Computed values

Crystal & Space group & Case & experiment & Functional & Result \\
\hline
orthorhombic B3AsP2 & Cmc21, no. 36 & gap: HSE06, wavelength: 589, thickness: 500 & - & r2SCAN with independent particles and HSE06's gap & polarization anisotropy of the absorption onset 0.36 eV; optical absorption coefficient α at 589 nm 0.07 per μm; photovoltaic efficiency limit for an absorber thickness of 500 nm 2.6 %; ε_∞ (IPA) 8.47 \\
monoclinic AlNbO3 & Cm, no. 8 & - & - & r²SCAN & theoretical electronic band gap 1.78 eV \\
Ba2Cu2ThS5 & C2/m & - & - & r²SCAN & net magnetic moment μ 0.00 μB per atom \\
tetragonal AlHfTaO6 & P42nm, no. 102 & - & - & r²SCAN & bulk modulus K 233 GPa \\
orthorhombic CsAgHfSe3 & Cmcm, no. 63 & - & - & r2SCAN+rVV10 & theoretical electronic band gap 0.76 eV \\
monoclinic IrSn2Ge & P21/c, no. 14 & - & - & r²SCAN & V/N 21.0 Å3/atom \\
Li2ThGe2 & I4/mmm & (001) surface, sites: 1 & - & RPA, on RPBE's structures & N adsorption energy (RPA) -0.90 eV \\
trigonal RaCu2TiS4 & P3121, no. 152 & - & - & r2SCAN+rVV10 & bulk modulus K 67 GPa \\
rhombohedral sodium hexafluorobismuthate & R-3, no. 148 & - & volume = 16.36 Å³/atom (diffraction) & HSE06 & V/N 18.7 Å3/atom \\
Bi2Te3-type In2Te3 & R-3m & - & In2Te3 (F-43m): band gap = 1.04 eV (298 K, indirect) & HSE06 & theoretical electronic band gap 0.00 eV \\
tetragonal La2Pd2O5 & P42/m, no. 84 & - & - & r²SCAN & elastic shear modulus 57 GPa; Young modulus 151 GPa \\
monoclinic Ba7Hf4O13(O2)2 & C2/c, no. 15 & gap: HSE06, wavelength: 589, thickness: 500 & - & r2SCAN with spin-orbit coupling, by independent particles and with the shift to HSE06's gap, at long wavelengths & zero-frequency IPA refractive index n(0) including spin–orbit interaction 1.96; Δn(ω→0) (IPA+SOC) 0.012 \\
zircon scandium orthovanadate(100) surface & - & on: cation & - & r²SCAN & adsorption energy for H2O bound to a cationic metal or metalloid centre -0.83 eV; adsorption energy for NH3 bound to a cationic metal or metalloid centre -0.95 eV \\
trigonal AcThO2N & P-3m1, no. 164 & - & - & r2SCAN+rVV10 & formation energy from the elements -3.11 eV atom⁻¹ \\
hexagonal vanadium(II) sulfide & P63/mmc, no. 194 & start: r²SCAN & - & G0W0 from r2SCAN & E_g (G0W0/r2SCAN) 1.59 eV; smallest direct QP gap between same-spin bands from single-shot GW on r2SCAN 1.64 eV; spin splitting of the conduction band edge (r2SCAN+G0W0) 0.00 eV; spin splitting ΔE_VBM (G₀W₀/r²SCAN) 0.00 eV \\
cubic La6WN8 & Fm-3m, no. 225 & - & - & r²SCAN & elastic shear modulus 74 GPa; Young modulus 188 GPa \\